Computed values

When cubic GeTe (Fm-3m) is calculated with PBEsol, the volume is 25.6 Å³ per atom. When it is measured, the volume is 27.16 Å³/atom (diffraction). We ran PET-OMat-S (machine-learned potential) on TaTi3Si4 (Pmmm) (+2% uniaxial strain along [001]) and found that its volume is 15.1 Å³ per atom. When beta-SbO2 (C2/c) is calculated with PET-OMAD-S (machine-learned potential), the volume is 12.8 Å³ per atom. Measurements on SbO2 (C2/c) find a volume of 12.66 Å³/atom (diffraction). We ran PET-OMat-S (machine-learned potential) on tetragonal HfO8Si2Zr (#119) and found that its volume is 11.1 Å³ per atom. We ran rigid-ion Morse (force field) on monoclinic Ge2O6Sn (#5) (-2.4% equibiaxial strain in (001)) and found that its volume is 17.3 Å³ per atom. When WMoN2 (Pmm2) is calculated with rev-vdW-DF2, the volume is 10.2 Å³ per atom. We ran PBE on monoclinic GeO7Sc2Si (#8) and found that its volume is 12.3 Å³ per atom. We ran LDA on tetragonal Ba2Hf3O9Sr (#123) and found that its volume is 13.8 Å³ per atom. When orthorhombic Co10NdPr (#47) is calculated with PBE, the volume is 14.3 Å³ per atom. When cubic AuCl6Na2Y (#225) (under 6 GPa pressure) is calculated with PBE, the volume is 26.0 Å³ per atom. When trigonal NbSe3TaTe (#156) is calculated with LDA, the volume is 21.8 Å³ per atom. When defect chalcopyrite CdIn2Te4 (I-4) (+1.6% uniaxial strain along [001]) is calculated with PBEsol, the volume is 34.6 Å³ per atom. In the lab, unstrained CdIn2Te4 (I-4) shows a volume of 34.10 Å³/atom (diffraction).